Computed values

SrCaPt10 (P6/mmm, no. 191) | PBE | calculated bandgap energy: 0.00 eV
Si2CGe (Pmn21, no. 31), +0.75% equibiaxial strain in (001) | PET-MAD-S 1.6 (machine-learned potential) | average volume per atom: 15.0 Å^3/atom
rock-salt InP | GFN1-xTB (tight binding) | bulk elastic modulus: 100 GPa [experiment: bulk modulus = 130 GPa (NaCl, high-pressure phase, extrapolated to zero pressure, ADXD)]
SnGe7 (Amm2), +2% uniaxial strain along [100] | PBEsol | lattice parameter a: 4.181 Å | unit-cell parameter b: 8.184 Å | cell length c: 11.52 Å | crystal density: 5.285 g/cm³ | mean nearest-neighbour (NN) spacing: 2.488 Å | minimum first-shell distance around Sn: 2.586 Å
elpasolite (K2NaAlF6), (111) in-plane biaxial strain of -2.25%, no out-of-plane cell relaxation | LDA | calculated minimum direct energy gap: 7.738 eV
B1 BaSe | PET-OMat-S (machine-learned potential) | average volume per atom: 37.4 Å^3/atom [experiment: volume = 35.94 Å³/atom (diffraction)]
Na2HCl (R-3m, no. 166) | LDA | average volume per atom: 17.2 Å^3/atom
Eu2Ge5N8 (Pmn21, no. 31) | PBE+U | average volume per atom: 14.3 Å^3/atom
AgCuPdSn (Pm, no. 6) | WC | electronic density of states near the Fermi level (within about 0.2 eV): 0.355 states/eV per atom
Ga2AlP2As (P3m1, no. 156) | PBEsol | ΔE_f: -0.41 eV/atom
LiFeSnO4 (I-4m2, no. 119) | rigid-ion Morse (force field) | ω_max(Γ) of the simulation cell: 875.3 1/cm
Ni5Zn4Si (P4/mmm) | PBE | electronic density of states near the Fermi level (within about 0.2 eV): 0.384 states/eV per atom